Simulation summary

We ran mBJ on the Sr_Sc defect in yttrium scandium indium nitride YScInN3 (P3m1, trigonal) (1 out of 4) and found that its calculated maximum bandgap in the neighbourhood of the Fermi energy is 1.679 eV and its calculated ε(lowest unoccupied) − ε(highest occupied) is 0.000 eV.
When the cadmium tin sulfide CdSn5S6 (Pm, monoclinic) is calculated with HSE06@PBE, the calculated maximum bandgap in the neighbourhood of the Fermi energy is 0.982 eV and the calculated ε(lowest unoccupied) − ε(highest occupied) is 0.982 eV.
We ran PBE0@PBE on the Vac_S^0 defect (next to 3 Mo) in ordered W0.5Mo0.5S2 (P-6m2, hexagonal) (supercell of 24 atoms) and found that its calculated maximum bandgap in the neighbourhood of the Fermi energy is 1.307 eV and its calculated ε(lowest unoccupied) − ε(highest occupied) is 1.307 eV. Experimentally, undoped W0.5Mo0.5S2 (alloy, P63/mmc) has a band gap of 1.4 eV (photoluminescence at ambient conditions).
When a neutral Li interstitial in Ge2SiN4 (I-42d) (28-atom cell) is calculated with GGA-PBEsol, the calculated maximum bandgap in the neighbourhood of the Fermi energy is 2.255 eV and the calculated ε(lowest unoccupied) − ε(highest occupied) is 0.000 eV.
We ran r²SCAN+rVV10 on the S_Se^0 defect in ordered ZnS0.5Se0.5 (R3m, rhombohedral) (supercell of 28 atoms) and found that its calculated maximum bandgap in the neighbourhood of the Fermi energy is 2.056 eV and its calculated ε(lowest unoccupied) − ε(highest occupied) is 2.056 eV.
We ran r²SCAN+D3(BJ) on Zr2S3Se (P3m1) and found that its calculated maximum bandgap in the neighbourhood of the Fermi energy is 0.868 eV and its calculated ε(lowest unoccupied) − ε(highest occupied) is 0.868 eV.
When the P_i^0 defect in copper thiophosphate (Pmn2_1, orthorhombic) (supercell of 32 atoms) is calculated with WC, the calculated maximum bandgap in the neighbourhood of the Fermi energy is 0.340 eV and the calculated ε(lowest unoccupied) − ε(highest occupied) is 0.027 eV.
We ran GGA-PBEsol on a neutral Cd vacancy in CdIn2Se4 (P-42m) (28-atom cell) and found that its calculated maximum bandgap in the neighbourhood of the Fermi energy is 0.308 eV and its calculated ε(lowest unoccupied) − ε(highest occupied) is 0.308 eV. In the lab, undoped CdIn2Se4 (P-42m) shows a band gap of 1.55 eV (photocurrent spectral response in a photoelectrochemical cell).